SCAN predicts that LiLuS2 (R-3m) (ε_biax = -1.5% in the (0001) plane) has a hole effective mass mh* harmonically averaged over directions of 0.618 m_e.

EAM (force field) predicts that MgAu5Ag2 (I4/mmm) (-1.5% biaxial strain in the (100) plane) has a volume of 17.1 Å3/atom.

DFT (r2SCAN) predicts that AgAl3In4 (P4/mmm) has a volume of 20.9 Å3/atom.

DFT (r2SCAN) predicts that CFe2LaSi2Y (Cm) has a density of electronic states g(E) within roughly 0.2 eV on either side of the Fermi level of 0.411 states/eV per atom.

MACE-MPA-0 (machine-learned potential) gives O4PbSnSr (Cmcm) a formation energy from the elements of -1.97 eV per atom.

As measured, C4H8N3O4P (P1) has a = 4.562, b = 6.474, c = 6.593 Å (single crystal, 293 K, single-crystal X-ray diffraction, on the paper's own axes). HSE06+D3 gives C4H8N3O4P (P1) (remark: doubtful: two programs disagree under rVV10) a lattice parameter b of 6.412 Å.

DFT (PBEsol) gives ordered ScTe0.5Se0.5 (P4/mmm) an elastic stiffness c13 of 20.14 GPa, an elastic stiffness c33 of 196.8 GPa, an elastic stiffness c44 of 16.04 GPa, a ν (Hill average) of 0.308, a longitudinal sound speed in the polycrystalline material of 4.745 km/s and a vt (polycrystal) of 2.498 km/s.

HISS+SOC predicts that Ti3TaMg2C2 (P3m1) has a calculated bandgap of 0.00 eV.

DFT (r2SCAN) predicts that Cu4NiPt5 (P4/mmm) has a calculated bandgap of 0.00 eV.

DFT (r2SCAN) predicts that Al2B3N3P2 (I-4m2) has a volume of 9.9 Å3/atom.

DFT (r2SCAN) predicts that chromium ditelluride (Pnnm) (ε_biax = -0.5% in the (001) plane) (remark: not the ground state) has a calculated bandgap of 0.00 eV.

DFT (r2SCAN) gives Ca2Cr2Cu2S5Te (Pm) a Debye temperature from elastic wave velocities of 335.8 K.

BEEF-vdW gives Hg3Te7Zn4 (R3m) (ε_biax = -3% in the (0001) plane) a volume of 32.2 Å3/atom.

hybrid DFT (HSE06) gives N2SeSn4Te (P-6m2) a volume of 20.5 Å3/atom.

hybrid DFT (HSE06) predicts that Sc2NbSbO8 (Cmmm) (on the lattice of Sc2BiSbO8) has a calculated bandgap of 2.86 eV.

evGW@r2SCAN gives Cl6Cs2InLi (Fm-3m) (with the lattice vectors of Cs2LiFeCl6) a calculated direct band gap of 6.327 eV.

SevenNet-0 (machine-learned potential) gives Au3B2Y (P6/mmm) a bulk modulus of 220 GPa.

Measurements on C4H6N6O3 (C2/c) find a volume of 9.76 Å³/atom (100 K, diffraction). HSE06+D3 predicts that C4H6N6O3 (C2/c) has a volume of 9.7 Å3/atom.

N12-SX predicts that CsRbCdFeH6 (P3m1) has a calculated direct band gap of 3.748 eV.

When unstrained AgGaSe2 (chalcopyrite, I-42d) is measured, the bulk modulus is 54.8 GPa. hybrid DFT (HSE06) gives silver gallium diselenide (P42/m) (with the lattice vectors of AgAlSe2) a bulk modulus of 7 GPa.

hybrid DFT (HSE06) predicts that A15 Nb3Sn (Pm-3n) (+2.4% uniaxial strain along [001], other dimensions held) has a density of electronic states g(E) within roughly 0.2 eV on either side of the Fermi level of 0.886 states/eV per atom, an energy difference ΔE with respect to the unstrained lattice of 0.343 meV per atom and a longitudinal stress in uniaxial tension (+) or compression (−) of 4.401 GPa.

r2SCAN+D3(BJ) predicts that Hf3S5Te (P3m1) (under +3% shear between [11-20] and [0001]) has an average nearest-neighbor distance ⟨dNN⟩ of 2.570 Å, a shortest Hf–X distance (X in the first shell) of 2.504 Å and a maximum distance from Hf to its first-shell neighbors of 2.550 Å.

PET-OMat-S (machine-learned potential) gives Ti2MnIr2PdGa2 (P-4m2) a volume of 14.2 Å3/atom.

PET-MAD-S 1.6+D3(BJ) (machine-learned potential) gives Sb2Ga2SSe5 (Cm) a lowest optical phonon frequency at Γ (imaginary shown as negative) of 23.78 1/cm.

SevenNet-0 (machine-learned potential) gives Al2As3In (Imm2) (+2% [001] uniaxial strain) a volume of 25.5 Å3/atom.

DFT (PBEsol) gives LaBaO2Br (I4mm) a lowest optical phonon frequency at Γ (imaginary shown as negative) of 43.25 1/cm.

DFT (r2SCAN) gives GaGd4Hg2Pt (Pmmm) (-0.75% [010] uniaxial strain) a density of electronic states g(E) within roughly 0.2 eV on either side of the Fermi level of 0.748 states/eV per atom, a degree of spin polarisation around EF of 23.02 %, a maximum local spin moment of 7.218 μ_B, an energy difference ΔE with respect to the unstrained lattice of 0.103 meV per atom and a longitudinal stress in uniaxial tension (+) or compression (−) of -0.246 GPa.

OFR2 gives ordered PtGe0.5Sn0.5 (Pmmn) a density of electronic states g(E) within roughly 0.4 eV on either side of the Fermi level of 0.402 states/eV per atom.

vdW-DF2 predicts that Al2Ir2NiRu3 (P4/mmm) (remark: doubtful: it includes the strain energy of another functional's geometry) has a formation energy from the elements of -0.17 eV per atom.

DFT (PBEsol) gives NiY2Zn (P21/m) a density of electronic states g(E) within roughly 0.2 eV on either side of the Fermi level of 0.840 states/eV per atom.

GW (G0W0 from HSE06) gives Cu2MgSSe3Si (Cm) (Cm ordering, 50% unlike pairs) a calculated bandgap of 2.03 eV.

DFT (r2SCAN) predicts that CsI3Ti (P63/mmc) has a density of electronic states g(E) within roughly 0.2 eV on either side of the Fermi level of 0.765 states/eV per atom, a degree of spin polarisation around EF of 100 % and a maximum local spin moment of 1.605 μ_B.